DFT results

We ran PET-OMat-S (machine-learned potential) on triclinic NaAgHgGeSSe3 (No. 1) and found that its volume is 27.6 A^3/atom.
We ran PET-OMat-S (machine-learned potential) on hexagonal SrLiBi (No. 187) and found that its volume is 30.9 A^3/atom.
We ran GFN1-xTB (tight binding) on trigonal Ga4P3Sb (No. 156) and found that its volume is 24.0 A^3/atom.
We ran rVV10 on F (Fmmm) (at 2 GPa) and found that its volume is 12.0 A^3/atom.
In the lab, BaIrF6 (R-3) shows a volume of 14.38 Å³/atom (293 K, diffraction). We ran AM05 on BaIrF6 (R-3m) and found that its volume is 14.9 A^3/atom.
We ran PET-OMAD-S (machine-learned potential) on orthorhombic Cd3HgSeTe3 (No. 25) and found that its volume is 32.7 A^3/atom.
When trigonal InBiCl6 (No. 149) is calculated with vdW-DF-cx, the volume is 29.4 A^3/atom.
When rhombohedral GaAlSb2 (No. 160) is calculated with DFT (PBEsol), the volume is 29.0 A^3/atom.
Experimentally, unstrained Ti (P63/mmc) has a volume of 17.64 Å³/atom (diffraction). We ran SCAN on hexagonal Ti (titanium) (No. 191) (uniaxially strained by -0.75% along [0001]) and found that its volume is 16.8 A^3/atom.
We ran r2SCAN+D3(BJ) on 2H-niobium(IV) sulfide (ε_biax = +2.4% in the (0001) plane) and found that its volume is 19.9 A^3/atom.
When monoclinic Ag3Cd2BiO6 (No. 12) (ε_biax = -3% in the (010) plane) is calculated with HSE12, the volume is 15.2 A^3/atom.
When unstrained ZnO (P63mc) is measured, the volume is 11.90 Å³/atom (298 K, diffraction). We ran DFT (PBEsol) on B4 zinc monoxide (ε_biax = -1.2% in the (10-10) plane) and found that its volume is 11.7 A^3/atom.
We ran PET-OMat-S (machine-learned potential) on trigonal TiMo2CN2 (No. 156) and found that its volume is 10.2 A^3/atom.
When In2GeTe (I-42d) (-1.6% biaxial strain in the (001) plane) is calculated with r2SCAN meta-GGA, the volume is 32.2 A^3/atom.
We ran PET-OMAD-S (machine-learned potential) on Sn2GeSi5 (Cmm2) and found that its volume is 23.5 A^3/atom.
In the lab, unstrained TaSe2 (P63/mmc) shows a volume of 21.67 Å³/atom (diffraction). When rhombohedral TaSe2 (tantalum(IV) selenide) (No. 166) (uniaxially strained by -2.25% along [11-20]) is calculated with rVV10, the volume is 22.9 A^3/atom.